## BiAsSe3 (R3m)
r²SCAN+rVV10 results
magnetic moment per atom: 0.00 μ_B/atom

## orthorhombic vanadium(V) oxide (Pmc21)
r2SCAN meta-GGA results
magnetic moment per atom: 0.00 μ_B/atom

## tetragonal BiThTe (I4/mmm)
DFT (PBEsol) results
magnetic moment per atom: 0.00 μ_B/atom

## trigonal Sr2Mg7P (P-3)
r2SCAN meta-GGA results
magnetic moment per atom: 0.00 μ_B/atom

## monoclinic CsSiPTe (P21/c)
r²SCAN+rVV10 results
magnetic moment per atom: 0.00 μ_B/atom

## cubic AcIn3 (Pm-3m)
r2SCAN meta-GGA results
magnetic moment per atom: 0.00 μ_B/atom

## trigonal SrGaSnH (P3m1)
HSE06 hybrid DFT results
magnetic moment per atom: 0.00 μ_B/atom

## NaLiMgGeO4 (Pc)
r2SCAN meta-GGA results
magnetic moment per atom: 0.00 μ_B/atom

## LiZnAuBr4 (Pc)
r²SCAN+rVV10 results
magnetic moment per atom: 0.00 μ_B/atom

## YRhBi (F-43m)
r²SCAN+rVV10 results
magnetic moment per atom: 0.00 μ_B/atom

## Cs2RbAlCl6 (Fm-3m)
r²SCAN+rVV10 results
magnetic moment per atom: 0.00 μ_B/atom

## rhombohedral Mn2FeSbO6 (R3)
r²SCAN+U results
magnetic moment per atom: 0.50 μ_B/atom
lab value: Mn2FeSbO6 (ilmenite-type, Fe/Sb disordered, R-3): saturation moment per atom 0.435 μB (ceramic, 10 K, SQUID magnetometry)